RPA@r²SCAN gives CdI2-type nickel dioxide a formation energy per atom of -0.72 eV atom⁻¹.

DFT (PBEsol) predicts that the Ti-Cu-Ni compound Ti4Cu3Ni3 (No. 67) (2 + 2 superlattice) has a density ρ of 7.170 g cm⁻³, a mean distance to the closest neighbouring atom of 2.468 Å, a length of lattice vector a of 4.366 Å, a lattice parameter b of 13.50 Å, a unit cell dimension c of 8.772 Å and a Cu–neighbour distance averaged over the 14 closest atoms of 2.746 Å.

hybrid DFT (HSE06) gives C2NbSi (No. 26) a theoretical electronic band gap of 0.00 eV.

SevenNet-0+D3(BJ) (machine-learned potential) predicts that the zinc hafnium tin oxide Zn2HfSnO6 (No. 146) (1 + 1 superlattice) has a θD^el of 449.7 K.

PBEsol+DMFT gives the Os-Mn-Co-Sn compound Os2MnCoSn8 (No. 89) (1 + 1 superlattice) a maximum long-time d-shell magnetic moment in the paramagnetic phase of 2.985 Bohr magnetons and a largest instantaneous d-electron local moment of 3.236 Bohr magnetons.

DFT (r2SCAN) predicts that AgGaSeS (Pmm2) (3 + 3 superlattice) has a formation energy per atom of -0.56 eV atom⁻¹.

N12-SX predicts that beta-titanium has a volume of 17.4 A^3/atom. Experiment gives Ti (Im-3m) a volume of 17.68 Å³/atom (298 K, diffraction).

rMS-RPBEl gives the Ti-Fe-Ir-Ga compound TiFeIrGa (No. 216) a theoretical electronic band gap of 0.33 eV.

DFT (PBEsol) gives the Ir-Pb compound Ir2Pb3 (No. 164) a formation energy per atom of 0.33 eV atom⁻¹.

DFT (PBEsol) gives Y10BC (P2/m) (1 + 1 superlattice) a volume of 27.3 A^3/atom.

r²SCAN-L predicts that the Mg-Ni-Pd-Al compound Mg4NiPdAl2 (No. 187) (1 + 1 superlattice) has an average DOS within approximately ±0.4 eV of the Fermi level of 0.345 states/eV per atom.

DFT (LDA) gives the iron cobalt zinc silicide Fe2Co4ZnSi (No. 129) (2 + 2 superlattice) an average DOS within approximately ±0.4 eV of the Fermi level of 0.721 states/eV per atom, a spin polarization around the Fermi energy of -39.04 %, a VRH shear modulus G of 100.5 GPa, a modulus of elasticity (Hill average) of 265.0 GPa, a highest spin magnetic moment among all atomic sites of 2.626 Bohr magnetons and a magnetocrystalline anisotropy energy (positive for an easy axis) of 0.005 meV atom⁻¹.

PET-OMAD-S (machine-learned potential) predicts that the La-Y-Cd compound LaYCd6 (No. 123) (3 + 3 superlattice) has a volume of 23.3 A^3/atom.

hybrid DFT (HSE06) predicts that CNO2Ti4 (No. 123) (2 + 2 superlattice) has an average DOS within approximately ±0.4 eV of the Fermi level of 0.366 states/eV per atom.

DFT (LDA) predicts that ordered Sn0.5Ge0.5S0.25Se0.75 (No. 6) (2 + 2 superlattice) has a CBM effective mass of 0.35 m0.

PET-OMat-S (machine-learned potential) predicts that RuSiTe4 (No. 29) (2 + 2 superlattice) has a formation energy per atom of -0.06 eV atom⁻¹.

DFT (PBEsol) predicts that the lithium tungsten sulfide Li2WS3 (No. 167) has an average DOS within approximately ±0.4 eV of the Fermi level of 0.517 states/eV per atom.

DFT (r2SCAN) predicts that NbVFe (Pmmn) (2 + 2 superlattice) has a formation energy per atom of 0.11 eV atom⁻¹.

DFT (PBEsol) gives In2AsP (P4/nmm) (2 + 2 superlattice) a compression modulus of 76 GPa.

PET-OMat-S (machine-learned potential) predicts that TaCu2Pd (Pmmn) has a θD^el of 328.2 K.

WC predicts that the Fe-Pd-Ag compound FePd2Ag (No. 123) (remark: doubtful: it includes the strain energy of another functional's geometry) has a formation energy per atom of -0.05 eV atom⁻¹.

DFT (r2SCAN) predicts that the lithium rhenium sulfide Li2ReS3 (No. 167) has a length of lattice vector a of 6.040 Å, a unit cell dimension c of 16.71 Å, a density ρ of 5.590 g cm⁻³, a mean distance to the closest neighbouring atom of 2.429 Å and a Re–neighbour distance averaged over the 6 closest atoms of 2.413 Å.

r²SCAN+D3(BJ) predicts that ordered Hf0.5Zr0.5SnS4 (No. 10) (1 + 1 superlattice) has a CBM effective mass of 0.44 m0.

PET-OMat-S (machine-learned potential) predicts that ordered Mo3Mg0.5Cd0.5 (No. 200) (1 + 1 superlattice) has a VRH shear modulus G of 27.93 GPa, a modulus of elasticity (Hill average) of 79.67 GPa, a highest zone-center phonon frequency of the computed cell of 344.7 cm-1, an isotropic Poisson ratio (VRH) of 0.426, a longitudinal sound velocity vl (polycrystalline) of 4.887 km s⁻¹ and a polycrystalline shear wave velocity of 1.754 km s⁻¹.

HISS gives ordered Hf0.5Ti0.5V3 (No. 99) (1 + 1 superlattice) (remark: doubtful: it relaxed to a cell whose proportions differ from the given one's by over 8%) a volume of 14.8 A^3/atom.

DFT (PBEsol) predicts that the lutetium indium lead carbide Lu6InPbC2 (No. 123) (1 + 1 superlattice) has a theoretical electronic band gap of 0.00 eV.

DFT (r2SCAN) predicts that the V-Pd-Pt compound V6PdPt (No. 115) (2 + 2 superlattice) has a formation energy per atom of -0.31 eV atom⁻¹.

N12 predicts that ordered Nb2Co2In0.5Ga0.5 (No. 83) (1 + 1 superlattice) has an average DOS within approximately ±0.4 eV of the Fermi level of 0.686 states/eV per atom.

MS0 predicts that GaVO4 (I-4) has an E_onset (α = 10 μm⁻¹) of 4.234 eV, a R(589 nm) of 8.141 %, a RI at 589 nm of 1.798, an optical constant k at λ = 589 nm of 0.000, a RI at 193 nm of 1.091 and an optical constant k at λ = 193 nm of 1.608.

HSE06@PBE predicts that a sheet of CdBr2 (two layers, parallel, Br over Br) has a theoretical Eg^dir of 4.239 eV.

hybrid DFT (HSE06) gives the Hf-Zn-Sn compound Hf4ZnSn (No. 129) (2 + 2 superlattice) a formation energy per atom of -0.20 eV atom⁻¹.

mBEEF gives ordered Zr0.5Ti0.5MnCoGa (No. 115) (1 + 1 superlattice) (remark: doubtful) an average DOS within approximately ±0.4 eV of the Fermi level of 0.785 states/eV per atom, a spin polarization around the Fermi energy of -32.58 % and a highest spin magnetic moment among all atomic sites of 3.378 Bohr magnetons.